Computed values

Measurements on BiCuSeO (P4/nmm) find a band gap of 0.8 eV (ZrSiCuAs type, approximate). At the M05-2X level, BiCuSeO (space group P4/nmm) shows a calculated band gap Eg of 4.2 eV. According to DFT-PBEsol, In2SiO (space group R-3m) (remark: doubtful) has a DOS within ~0.2 eV of EF of 0.295 states/eV per atom. Experimentally, KCl (Fm-3m) has a shear modulus of 9.4 GPa (sylvite, isotropic polycrystal average), a Young's modulus of 24 GPa (298 K, forged single crystal), a C11 of 40.78 GPa and a C12 of 6.6 GPa (single crystal, 300 K). At the DFT (LDA) level, rock-salt KCl (space group Fm-3m) shows a directionally averaged hole effective mass (harmonic mean) of 1.348 m0, a GH of 11.78 GPa, a Hill Young's modulus EH of 30.46 GPa, a C11 of 59.83 GPa and a C12 of 6.80 GPa. At the DFT-r2SCAN level, Sc2SbSe (space group P4/mmm) (on the lattice of Sc2AsSe) shows a DOS within ~0.2 eV of EF of 0.385 states/eV per atom and a Fermi-surface average of vF of 6.313 10⁵ m/s. According to DFT-r2SCAN, Li5HF4 (space group R-3m) (+3% biaxial strain in the (0001) plane, other dimensions held) has a static εr of 11. According to DFT-PBEsol, K2FCl (space group R-3m) has a GH of 12.57 GPa, a Hill Young's modulus EH of 32.09 GPa, a C11 of 37.91 GPa, a C12 of 15.87 GPa and a C13 of 17.42 GPa. At the PET-OMat-S (machine-learned potential) level, Ni7Ge (space group Fm-3m) (ε_biax = +1.2% in the (001) plane) shows a strain energy of 1.796 meV per atom and a half-trace of the in-plane stress tensor (compression negative) of 2.094 GPa. In the lab, ZnTe (P63mc) shows a volume of 27.59 Å³/atom (diffraction). According to PET-MAD-S 1.6+D3(BJ) (machine-learned potential), wurtzite ZnTe (space group P63mc) has a cell volume per atom of 28 Å^3/atom.